Computed values

1. Li₅AuO₂Te (P4/mmm): DFT (PBEsol) elastic modulus C33 85.47 GPa, elastic modulus C44 9.62 GPa, polycrystalline Poisson's ratio ν (Hill average) 0.331, longitudinal acoustic velocity (polycrystalline average) 3.851 km/s, S-wave velocity of the polycrystalline material 1.935 km/s, elastic Debye temperature θD 262.1 K
2. Ba₃SrHf₂SeS₇ (P1): r2SCAN meta-GGA max. Γ phonon freq. (computed cell) 386.1 cm⁻¹, excess enthalpy over a mechanical mixture of C2 Ba₃SrHf₂S₈ and C2 Ba₃SrHf₂Se₈ 8.619 meV/atom
3. Sr3ZnO4 (Cmmm): HSE06+BSE BSE refractive index at 589 nm 2.163
4. intermetallic PdInSn (P6₃mc): r2SCAN meta-GGA product of resistivity and electron mean free path along the c direction 16.81 10⁻¹⁶ Ω m²
5. rock-salt cadmium(II) selenide: PET-OMat-S (machine-learned potential) average volume per atom 23.7 Å3/atom; vs experimental value: CdSe (P63mc): volume 28.05 Å³/atom (diffraction)
6. intermetallic MgCuPd₂ (P4/mmm), on the lattice of MgPtPd2: r2SCAN meta-GGA DOS within ~0.2 eV of EF 0.390 states/eV per atom, mean Fermi speed 6.933 10⁵ m/s
7. HfTiSnPtSe₈ (P2/m): BEEF-vdW (remark: doubtful: it relaxed to a cell whose proportions differ from the given one's by over 8%) average volume per atom 26.8 Å3/atom
8. Sc₂S (scandium sulfide) (P4/nmm): r2SCAN-L average volume per atom 20.3 Å3/atom